Calculated properties

At the MACE-MPA-0 (machine-learned potential) level, TaTi2O6 (space group P-31m) (P-31m site ordering, fraction of unlike pairs = 33%) shows an isotropic shear modulus μ (Hill approximation) of 57.77 GPa, an E_VRH of 150.6 GPa, an elastic tensor component C11 of 256.4 GPa, an elastic tensor component C12 of 96.73 GPa, an elastic tensor component C13 of 72.58 GPa and an elastic tensor component C33 of 177.1 GPa.

According to r2SCAN, body-centered cubic Mo (-0.75% equibiaxial strain in (111)) has a lattice constant a of 3.145 Å, a theoretical density of 10.24 g/cc, a mean nearest-neighbor separation of 2.715 Å, a distance from molybdenum to the closest atom in its first coordination shell of 2.715 Å, a distance from Mo to its farthest first-shell neighbor of 2.751 Å and an ε⊥ (normal to the (111) plane) of 0.720 %. In experiments on unstrained Mo (Im-3m), a = 3.15 Å. In experiments on unstrained Mo (bcc, Im-3m), the density is 10.22 g/cm³ (293 K).

According to LDA, La4SnPTe2 (space group P2/m) has an average volume per atom of 31 Å3/atom.

At the PBEsol level, Nb2FeIr (space group P4/mmm) shows an average volume per atom of 15 Å3/atom.

According to SevenNet-l3i5+D3(BJ) (machine-learned potential), Y2ScTiO6 (space group R-3) has an enthalpy of formation of -3.4 eV atom⁻¹.

At the r2SCAN-L level, C54 TiGe2 (space group Fddd) (+1% uniaxial strain along [100]) shows a density of states within about 0.2 eV of the Fermi energy of 0.355 states/eV per atom.

At the PET-MAD-S 1.6 (machine-learned potential) level, Au8Ba2Bi3Sb (space group Pm) (remark: doubtful: it relaxed to a cell whose proportions differ from the given one's by over 8%) shows an isotropic shear modulus μ (Hill approximation) of 12.93 GPa, an E_VRH of 35.72 GPa, a Poisson's ratio νH in the Hill approximation of 0.382, a polycrystalline longitudinal elastic wave velocity vl of 2.386 km s⁻¹, a polycrystalline shear wave velocity of 1.044 km s⁻¹ and a Debye temperature ΘD from the average sound velocity of 118.5 K.

According to r2SCAN, SrRuO3 (space group P63mc) (under 5 GPa pressure) has an average volume per atom of 13 Å3/atom. Measurements on SrRuO3 (Pnma) at ambient pressure find a volume of 12.08 Å³/atom (diffraction).

According to HSE06, wolframite-type NiMoO4 (space group P2/c) has a computed band gap of 2.8 eV. Measurements on it find a band gap of 1.7 eV (polycrystal, 295 K, optical reflectance edge).

According to PBEsol, SbGa3Se4Te2 (space group Cm) has an average volume per atom of 28 Å3/atom.

At the PBEsol level, RbRhS2 (space group R-3m) shows an average volume per atom of 20 Å3/atom.

At the GLLB-SC level, Zn2SnO4 (space group I-42d) (under 2.5 GPa pressure) shows a computed smallest direct gap of 2.926 eV.

According to HSE06+BSE, 2H delafossite CuAlO2 (under +4.5% shear between [1-100] and [0001]) has a lowest direct exciton binding energy of 0.605 eV, an energy of the first bright exciton of 3.586 eV and a 589 nm refractive index with excitonic contributions included of 2.454.

According to WC, Sc3P2Bi (space group P63/mmc) (remark: doubtful: it includes the strain energy of another functional's geometry) has an enthalpy of formation of -1.3 eV atom⁻¹.

According to TPSS, SrBaZrVO6 (space group F-43m) has a density of states within about 0.2 eV of the Fermi energy of 0.322 states/eV per atom, a spin polarisation near the Fermi level of 99.76 % and a highest spin magnetic moment among all atomic sites of 0.908 Bohr magnetons.

According to rigid-ion Morse (force field), Ba6SnO8 (space group Fm-3m) has an average volume per atom of 21 Å3/atom.